Computed values

SrTa2O6 (Pbam) by r2SCAN → net spin moment 0.0 μB/atom
LaPtH$_{3}$ (Cmcm, No. 63) by r²SCAN+rVV10 → max. plasma freq. 6.09 eV, maximum-to-median ratio of the three principal plasma frequencies 1.3
tetragonal TlS (I4/mcm, No. 140) by HSE06 → calculated direct gap E$_{g}$^dir 1.58 eV; vs experimental value: TlS (TlS II, α-NaFeO2 type, R-3m): optical gap 1.0 eV (298 K, metastable high-pressure phase, measured at ambient pressure; approximate, ±0.1 eV, optical absorption)
half-Heusler MgPtSb by r2SCAN → mass density 9.09 g/cc, cohesion energy 4.10 eV atom⁻¹, density of states at the Fermi energy 0.403 per eV per atom
MgSn$_{4}$O$_{2}$(BO$_{3}$)$_{2}$ (P$\bar{4}$, No. 81) by r2SCAN → net spin moment 0.0 μB/atom
AgAl$_{4}$ (P6$_{3}$/mmc, No. 194) by r²SCAN+rVV10 → mass density 4.46 g/cc, energy relative to competing phases 9 meV/atom, cohesion energy 3.64 eV atom⁻¹, density of states at the Fermi energy 0.31 per eV per atom
Pb$_{3}$(CN$_{2}$)S$_{2}$ (Cmc2$_{1}$, No. 36) by r²SCAN+rVV10 → net spin moment 0.0 μB/atom
ZnGa$_{2}$Se$_{4}$ (Pmm2, No. 25) by r2SCAN → electron density-of-states effective mass 0.15 m_e, m*$_{e}$ along the lightest axis 0.14 m_e, heaviest principal electron mass 0.18 m_e, splitting between the lowest and next conduction bands at the conduction band minimum 1.36 eV, hole DOS mass 1.85 m_e, smallest principal effective mass of holes 0.30 m_e
Zn$_{2}$(NH$_{2}$)F$_{3}$ (Cm, No. 8) by r2SCAN → electronic dielectric constant 2.49
La$_{5}$Ge$_{3}$N (P6$_{3}$/mcm, No. 193) by r²SCAN+rVV10 → E$_{form}$ -1.1 eV atom⁻¹
RbSbCl6 (C2/c), window: 120 400 by r2SCAN → frequency of the most intense Raman mode in the 120–400 cm⁻¹ range 319 cm⁻¹, Raman efficiency of the most intense line between 120 and 400 cm⁻¹ 941.2 10⁻⁹ per cm and steradian, total Raman dS/dΩ (non-LO modes, 120–400 cm⁻¹) 1408.6 10⁻⁹ per cm and steradian, fraction of the full spectrum's integrated Raman intensity due to the strongest line from 120 to 400 cm⁻¹ 62 %, ω$_{max}$(Γ) without LO-TO splitting 350 cm⁻¹
BaTi2O5 (C2/m) by r²SCAN+rVV10 → E$_{form}$ -3.5 eV atom⁻¹
HgPb$_{3}$ (Pm$\bar{3}$m, No. 221) by r²SCAN+rVV10 → E$_{form}$ 0.0 eV atom⁻¹
BTeO$_{3}$F (R3, No. 146) by r²SCAN+rVV10 → calculated band-gap energy 4.8 eV
SrLaAlO$_{4}$ (I4mm, No. 107) by HSE06 → calculated band-gap energy 4.6 eV
TiOsIrGa (F$\bar{4}$3m, No. 216) by r2SCAN → mass density 14.68 g/cc, energy relative to competing phases -39 meV/atom, cohesion energy 6.42 eV atom⁻¹
YPd2Ge2 (I4/mmm) by r2SCAN → volume per atom 18 Å³/atom
RhNbO$_{4}$ (I4$_{1}$md, No. 109) by derived from perturbation theory for the dielectric response (r²SCAN) → greatest of the three principal refractive indices 2.96, maximum principal value of the niobium Born effective charge tensor 8.17 e
Be$_{4}$TeO$_{7}$ (F$\bar{4}$3m, No. 216) by HSE06 → E$_{form}$ -2.2 eV atom⁻¹
PdNbSbO$_{5}$ (Pm, No. 6) by r²SCAN+rVV10 → volume per atom 15 Å³/atom
PrScO$_{3}$ (Pnma, No. 62) by r2SCAN → static dielectric constant κ 24; vs experimental value: PrScO3 (Pnma): static permittivity 29 (film, along b, microwave microscopy)
Na$_{2}$TlAgF$_{6}$ (R3, No. 146) by r²SCAN, for one domain at 0 K → abs(d$_{33}$) 7.3 pC/N
TaB$_{2}$PO$_{8}$ (R3, No. 146) by r2SCAN → E$_{form}$ -2.6 eV atom⁻¹
ZrCoAl (P$\bar{6}$2m, No. 189) by r2SCAN → transport spin polarization (negative if minority spins dominate) 0.0 %, ħω_p (minimum over directions) 2.27 eV, largest principal plasma frequency 3.35 eV, ρ$_{0λ}$ 18.0 10⁻¹⁶ Ω m², product of bulk resistivity and mean free path along the most favourable axis 11.7 10⁻¹⁶ Ω m², product of bulk resistivity and mean free path along the least favourable axis 24.7 10⁻¹⁶ Ω m²
TmOI (P4/nmm) by vdW-DF-cx → mass density 7.71 g/cc, energy relative to competing phases -132 meV/atom
Pd$_{2}$PtH$_{2}$ (I$\bar{4}$m2, No. 119) by PBEsol → volume per atom 10 Å³/atom
BiCl$_{3}$ (R32, No. 155) by HSE06 → calculated band-gap energy 3.1 eV
LiN3 (C2/m) by r2SCAN → mass density 1.90 g/cc, energy relative to competing phases 52 meV/atom, cohesion energy 4.15 eV atom⁻¹; vs experimental value: density 1.84 g/cm³ (monoclinic)
CsHgBi (P4/nmm, No. 129) by r²SCAN+rVV10 → E$_{form}$ -0.4 eV atom⁻¹
RbNaSn2F6 (R-3) by r²SCAN+rVV10 → E$_{form}$ -2.5 eV atom⁻¹
ZnGeN$_{2}$ (C222, No. 21) by r²SCAN with spin-orbit coupling → VBM spin splitting (r2SCAN) 0.000 meV, r2SCAN Rashba coefficient α$_{R}$ at the valence band maximum 0.03 eV Å, conduction-band-edge spin splitting calculated with r²SCAN 0.000 meV, Rashba coupling strength α$_{R}$ at the bottom of the conduction band in r2SCAN 0.01 eV Å, valley splitting at the valence band maximum (r2SCAN) 0.000 meV
chalcopyrite CdGeP$_{2}$ by an optimally tuned hybrid (PBE-based, with a spin-orbit correction) → calculated lowest direct band gap minus fundamental band gap from the optimally tuned hybrid 0.00 eV